DFT results

crystal & space group & case & functional & remark & atomic volume [Å3/atom] & experiment \\
\hline
V6Mn2Co4C & Fd-3m & - & DFT-PBE & - & 11.6 & - \\
Li4BaMgSi2 & Pmm2 & - & MACE-MPA-0 (machine-learned potential) & doubtful: it relaxed to a cell whose proportions differ from the given one's by over 8% & 20.7 & - \\
ZrSi3C2Ge2 & P3m1 & - & rVV10 & - & 15.6 & - \\
NiV2S4 & C2/m & - & r2SCAN+rVV10 & - & 14.6 & - \\
Ga4Al4As7Sb & Pm & -2% uniaxial strain parallel to [001] & DFT-PBEsol & - & 23.2 & - \\
Bi2Te3 & R-3m & - & GFN1-xTB (tight binding) & - & 30.2 & volume 33.87 Å³/atom (diffraction) \\
HfVN2 & P-6m2 & - & PET-OMAD-S (machine-learned potential) & - & 9.8 & - \\
Pb2SnSe2Te & I4mm & -2.25% uniaxial strain parallel to [100] & PET-MAD-S 1.6 (machine-learned potential) & - & 31.2 & - \\
Zr4SSe6Te & P3m1 & biaxial ε∥ = +0.5%, (0001) plane & GFN1-xTB (tight binding) & doubtful: it relaxed to a cell whose proportions differ from the given one's by over 8% & 24.5 & - \\
Nb2Cu & P4/mmm & - & DFT-PBE & - & 18.2 & - \\
wolframite-type ScTaO4 & P2/c & - & DFT-PBE & - & 11.9 & - \\
La3Ge2N3O4 & Immm & - & DFT-PBE & - & 13.0 & - \\
klockmannite CuSe & P63/mmc & -1% uniaxial strain parallel to [0001] & DFT-PBEsol & - & 19.4 & unstrained CuSe (P63/mmc): volume 19.31 Å³/atom (diffraction) \\
Be3MgO4 & I-42m & biaxial ε∥ = -1%, (100) plane & DFT (r2SCAN) & - & 7.8 & - \\
RuO2 & P42/mnm & +1% uniaxial strain along [001] & PW91 & - & 10.7 & unstrained RuO2 (P42/mnm): volume 10.45 Å³/atom (diffraction) \\
Pd2Ge & Pnma & - & DFT-PBE & - & 15.6 & - \\
alpha-Ta5Si3 & - & - & PET-MAD-S 1.6 (machine-learned potential) & - & 15.7 & volume 15.76 Å³/atom (diffraction) \\
Cd4HgSe5 & I-4 & - & DFT-PBEsol & - & 28.3 & - \\
NbReSe4 & P-6m2 & - & rev-vdW-DF2 & - & 21.0 & - \\
Lu2Mn2Ge3Si & Immm & - & DFT-PBE & - & 17.8 & - \\
ordered AlSb0.25P0.75 & P-43m & - & GFN1-xTB (tight binding) & - & 22.1 & - \\
MoSSe & P-3m1 & - & DFT (LDA) & - & 18.1 & - \\
In6GaAs7 & R3m & - & DFT-PBE & - & 28.8 & - \\
In6Sn & C2/m & +1.5% biaxial strain in the (001) plane & DFT-PBEsol & - & 26.0 & - \\
ordered CdS0.5Te0.5 & R-3m & - & MACE-MPA-0 (machine-learned potential) & - & 24.8 & - \\
ordered Zr0.5Hf0.5Si & Pmmn & - & DFT-PBEsol & - & 17.4 & - \\
BeLa2Sb2Te & P-6m2 & - & DFT (r2SCAN) & - & 39.0 & - \\
BiAlO3 & R3m & external pressure of 7.5 GPa & PET-MAD-S 1.6 (machine-learned potential) & - & 10.6 & - \\
Zn2InAlO5 & P63/mmc & - & DFT (LDA) & - & 11.1 & - \\
Ba2BiTaO6 & P4/mmm & - & DFT-PBE & - & 16.3 & - \\
zinc-blende GaP & F-43m & -1% uniaxial strain along [110] & PBE+D3 & - & 20.3 & unstrained GaP (F-43m): volume 20.24 Å³/atom (diffraction) \\
YScIn2N4 & P1 & - & SevenNet-l3i5 (machine-learned potential) & - & 13.1 & - \\